formula	space group	system	experiment	functional	remark	bulk modulus K [GPa]
fcc iron	-	-	bulk modulus = 127 GPa (fcc, zero-pressure value from linear pressure fit, synchrotron X-ray diffraction)	DFT (PBE)	not the ground state	210
tetragonal ordered Nb0.5Ta0.5C	#123	-	-	DFT-LDA	-	351
cubic TiYO3	#221	-	TiYO3 (orthorhombic perovskite (GdFeO3 type), Pnma): bulk modulus = 163 GPa (295 K, synchrotron powder XRD in diamond-anvil cell)	MACE-MPA-0 (machine-learned potential)	-	214
C14 Laves phase Cd2Ca	-	-	-	revPBE	-	41
NaCl-type scandium monosulfide	-	-	-	PET-OMat-S (machine-learned potential)	-	97
monoclinic AlSbP2I2	#10	-	-	PET-MAD-S 1.6 (machine-learned potential)	doubtful: it relaxed to a cell whose proportions differ from the given one's by over 8%	29
cubic chromium	#229	-	bulk modulus = 200 GPa (bcc, powder, 300 K, XRD compression curve in DAC)	MEAM (force field)	-	191
Ca2HfRuO6	C2/m	-	-	SevenNet-0 (machine-learned potential)	-	159
rhombohedral InAlAsBi	#160	-	-	SevenNet-l3i5 (machine-learned potential)	-	41
B1 indium nitride	-	-	bulk modulus = 170 GPa (rocksalt)	DFT (PBE)	-	154
cubic NbTaNa2O6	#225	-	-	DFT (PBE)	-	188
platinum	-	-	bulk modulus = 278.3 GPa (298 K, isothermal)	DFT-LDA	-	311
BaSO4	F-43m	-	BaSO4 (barite): bulk modulus = 55 GPa (298 K, adiabatic, isotropic average)	MACE-MPA-0 (machine-learned potential)	-	49
wurtzite indium antimonide	-	-	InSb (zincblende, F-43m): bulk modulus = 47 GPa	DFT (PBEsol)	-	43
monoclinic NbTa2CN2	#6	-	-	MACE-MPA-0 (machine-learned potential)	-	271
cubic strontium sulfide	#225	with the lattice vectors of SrSe	unstrained SrS (Fm-3m): bulk modulus = 58 GPa (powder)	DFT (PBE)	-	28
Na3As-type potassium arsenide	-	-	-	PET-OMAD-S (machine-learned potential)	-	13
tetragonal ordered Ga0.5Al0.5As	#123	-	-	DFT-LDA	-	85
rutile SnO2	P42/mnm	-	bulk modulus = 211.73 GPa (rutile, 298 K, isothermal, Hill average from single-crystal constants, ultrasonic pulse)	rigid-ion Morse (force field)	-	214
tetragonal Ga2NP	#115	-	-	PET-OMAD-S (machine-learned potential)	-	114
gold	-	-	bulk modulus = 166 GPa (298 K)	DFT-LDA	-	192
tetragonal ReWO6	#123	-	-	PET-MAD-S 1.6 (machine-learned potential)	-	240
YNbO4	Imm2	-	-	SevenNet-l3i5 (machine-learned potential)	-	95
Cu3Au-type PtNi3	-	-	-	DFT-LDA	-	264